- inverse perovskite InSc3C: DFT (PBE) aggregate compressional wave velocity V_P 6.717 km s⁻¹, polycrystalline transverse sound velocity 4.224 km s⁻¹, Debye temperature from elastic wave velocities 519.5 K
- fluorite-type In2Pt: DFT (PBE) elastic stiffness coefficient c44 27.81 GPa
- IrLi3N (space group Pm-3m): SevenNet-0 (machine-learned potential) Voigt–Reuss–Hill shear modulus 18.97 GPa, VRH Young's modulus 48.56 GPa, elastic stiffness coefficient c11 98.81 GPa, elastic stiffness coefficient c12 5.76 GPa, elastic stiffness coefficient c44 9.34 GPa, ν_H 0.280
- GeS, two-dimensional (2D) nanosheet: DFT (PBEsol) electron effective mass 0.17 m_0
- Ge6O (space group P-31m), at a pressure of 5 GPa: GFN1-xTB (tight binding) (remark: doubtful: the k-mesh, or the interpolation on it, may be too coarse) density of electronic states g(E) within roughly 0.2 eV on either side of the Fermi level 0.624 states/eV per atom
- B20 FeSi: SevenNet-l3i5 (machine-learned potential) lowest optical phonon frequency at Γ (imaginary shown as negative) 139.3 cm-1
- Nb2TaTiN4 (space group P3m1): DFT (PBEsol) (remark: without LO-TO splitting) top zone-centre optical mode 680 cm-1
- Ba4CaZr5O15 (space group Cmmm), -1% uniaxial strain along [001]: DFT (PBE) mean atomic volume 14.8 A^3/atom
- SnGe2Si7 (space group R3m): PET-MAD-S 1.6 (machine-learned potential) lowest optical phonon frequency at Γ (imaginary shown as negative) 49.30 cm-1
- Al2TaScAs2 (space group F222): PET-OMAD-S (machine-learned potential) lowest optical phonon frequency at Γ (imaginary shown as negative) 104.3 cm-1
- SnS (space group P-6m2): DFT-LDA compression modulus 56 GPa; vs observed: SnS (Pnma): bulk modulus 36.6 GPa (synchrotron powder XRD under pressure)
- Pb2ScVO6 (space group Amm2): SevenNet-l3i5+D3(BJ) (machine-learned potential) (remark: without LO-TO splitting) top zone-centre optical mode 778 cm-1
- antiperovskite Ca3NBi (space group Pm-3m): DFT-LDA Voigt–Reuss–Hill shear modulus 54.66 GPa, VRH Young's modulus 128.2 GPa, elastic stiffness coefficient c11 139.8 GPa, elastic stiffness coefficient c12 28.05 GPa, elastic stiffness coefficient c44 53.88 GPa
- NbMoSe4, sheet: DFT (PBE) work function Φ 5.47 eV
- ordered Ge0.75Si0.25O2 (space group C2/m), +1% strain applied along the [001] axis: DFT (PBE) electron effective mass 0.26 m_0
- ordered Hf0.5Zr0.5O2 (space group P21/c), (001) biaxial strain, ε_∥ = +3%, ε_⊥ = 0: WC calculated bandgap energy 3.36 eV
- SnHfSr2O6 (space group I4/m): mBJ (remark: doubtful) electron effective mass 0.53 m_0
- FePdNiPt (space group P4/mmm), -1.2% biaxial strain in the (001) plane: EAM (force field) mean atomic volume 13.0 A^3/atom
- Cr4MoBa5O15 (space group Amm2): PBE+U unit-cell edge length a 3.995 Å, lattice constant b 5.708 Å, unit cell dimension c 28.64 Å
- MoTe2, sheet, +2.4% biaxial strain in its plane: Stillinger-Weber (force field) strain energy 13.24 meV/atom, mean normal membrane stress (tension positive) 2.294 N/m
- ZnMnO2 (space group Pmc21), ε_biax = -1% in the (001) plane: optB88-vdW maximum local spin moment 4.516 μ_B, strain energy 1.246 meV/atom, mean biaxial stress (tension positive) -1.528 GPa
- TiSSe (space group P63mc), with the lattice vectors of SnSSe: PW91 calculated bandgap energy 0.23 eV
- ordered Sc0.5In0.25Al0.25N (space group P3m1): B3LYP calculated minimum direct band gap 3.137 eV
- CuRuWTi (space group P4mm): PET-OMat-S (machine-learned potential) mean atomic volume 14.6 A^3/atom
- SnTiCa2O6 (space group P4/mmm): PBE0 calculated minimum direct band gap 4.725 eV
- Cd3S2Se (space group P3m1): DFT (PBEsol) ΔE_f -0.59 eV per atom
- ReTaS2Se2 (space group P3m1): rev-vdW-DF2 density of electronic states g(E) within roughly 0.2 eV on either side of the Fermi level 0.761 states/eV per atom
- PbFCl-type BiOBr, ε = +1.5% along [100], all other strain components zero: MACE-MPA-0+D3(BJ) (machine-learned potential) (remark: without LO-TO splitting) top zone-centre optical mode 465 cm-1
- TiCsTeSe (space group Pmm2): r2SCAN meta-GGA maximum local spin moment 0.865 μ_B
- Cu3KO2 (space group R-3m): DFT (PBEsol) Debye temperature from elastic wave velocities 163.0 K
- 4H-SnSe2: r2SCAN+D3(BJ) mean atomic volume 26.3 A^3/atom; vs observed: SnSe2 (P-3m1): volume 25.73 Å³/atom (diffraction)
- BaTe2 (space group I4/mcm): DFT (PBEsol) (remark: doubtful: the gap is so narrow that the bands may be inverted) harmonic mean of the directional hole effective masses 0.363 m_0